First-principles data

intermetallic PdNiIn3 (#156), (11-20)-oriented surface, film 4.4 angstroms in thickness / DFT-PBEsol / mean distance to the nearest neighbour: 2.670 Å / distance between the film's outermost nuclei: 2.668 Å / shortest distance between two atoms: 2.641 Å
In2AsSb (#156), (11-20)-oriented surface, film 8.9 angstroms in thickness / DFT-PBEsol / electron affinity: 3.96 eV
intermetallic WMo (#65), (100)-oriented surface, film 7.8 angstroms in thickness / DFT-PBEsol / work function: 4.15 eV
Ta2C, (11-20) film, about 8 Å thick, with Zr for the outermost Ta / DFT-r2SCAN / density of states within about 0.2 eV of the Fermi level: 0.818 states/eV per atom
lanthanum tantalum niobium oxide (La2TaNbO8) (#5), Sr replacing La (site 1 of 2), sublattice concentration 1/4 / DFT-r2SCAN / net spin moment of the cell: 0.999 μB / largest spin moment on one atom: 0.091 μB
GeBiInTe4 (#160) / rVV10 / formation energy: -0.19 eV per atom
intermetallic AuCuSnBi (#156), (11-20)-oriented surface, film 4.4 angstroms in thickness / DFT-PBEsol / work function: 4.38 eV
cesium tin lead bromide (Cs4Sn3PbBr12) (#229) / PET-OMat-S+D3(BJ) (machine-learned potential) / formation energy: -1.51 eV per atom
HfSSe (#156), sheet, 3 layers thick / PET-OMat-S+D3(BJ) (machine-learned potential) / cleavage energy: 0.43 J/m²
potassium hexachloromolybdate(IV) (K2MoCl6) (#225), (111)-oriented surface, film 16.8 angstroms in thickness / revPBE / density of states within about 0.2 eV of the Fermi level: 0.606 states/eV per atom / spin polarisation near the Fermi level: 100 % / largest spin moment on one atom: 1.684 μB
strontium gallium nitride (Sr6GaN5) (#193), O replacing N (3-fold site), sublattice concentration 1/10 / SevenNet-0 (machine-learned potential) / substitution energy: -3.29 eV
Mg2GeO4 (I-42d) / DFT-PBEsol / mean electronic relative permittivity: 3.034 / long-wavelength refractive index (mean over directions): 1.742 / birefringence (extraordinary less ordinary index): -0.015 [lab value: Mg2GeO4 (Fd-3m): refractive index 1.769 (powder, at 589 nm, grain immersion in white light)]
chromium (Cr), (111) film, ≈7-Å-thick layer / DFT (LDA) / calculated band gap: 0.00 eV
intermetallic LiIn2 (#164), Ga replacing Li, doped with 25% gallium / PBE+D3(BJ)+SOC (remark: doubtful: the k-mesh, or the interpolation on it, may be too coarse) / density of states within about 0.4 eV of the Fermi level: 0.428 states/eV per atom
InGa2Al2Sb5 (R3m), (11-20) surface, 4.4 Å film / DFT (LDA) / electron affinity: 3.94 eV
molybdenum ditelluride (MoTe2), sheet / DFT-PBEsol / lattice constant a: 3.369 Å / lattice constant b: 6.323 Å / mean distance to the nearest neighbour: 2.717 Å / height between the outermost atoms: 4.115 Å / mean distance from Te to its 3 nearest neighbours: 2.741 Å
B2PSb (#156), (11-20)-oriented surface, film 3.5 angstroms in thickness / DFT-r2SCAN / ionization potential: 5.34 eV
TaGe2 (P6222) / DFT-PBE / bulk modulus: 150 GPa
beta-germanium nitride, (0001)-oriented surface, film 6.2 angstroms in thickness / DFT-PBE / surface energy: 1.86 J/m²
Ge (Ia-3), neutral Ge vacancy, 32-atom cell, from the pure elements / DFT-PBEsol / formation energy: 1.04 eV [lab value: Ge (Fd-3m): vacancy formation energy 2 eV (from quenched-in acceptor attributed to vacancy, quenching)]
Ta7TiC8 (Pmmm), W substituting for Ta (site 3 of 4), 7.14% W / DFT-PBE / density of states within about 0.4 eV of the Fermi level: 0.323 states/eV per atom
GeSiO4 (C2221), (110) surface, 5.1 Å film / DFT-PBE / surface energy: 0.53 J/m²
intermetallic MgAu2Al (#194), (10-10)-oriented surface, film 7.6 angstroms in thickness / DFT-PBE / mean distance to the nearest neighbour: 2.649 Å / distance between the film's outermost nuclei: 6.174 Å / shortest distance between two atoms: 2.567 Å
calcium silver phosphide (CaAgP) (#189) / MS2 (remark: doubtful: it includes the strain energy of another functional's geometry) / formation energy: -0.76 eV per atom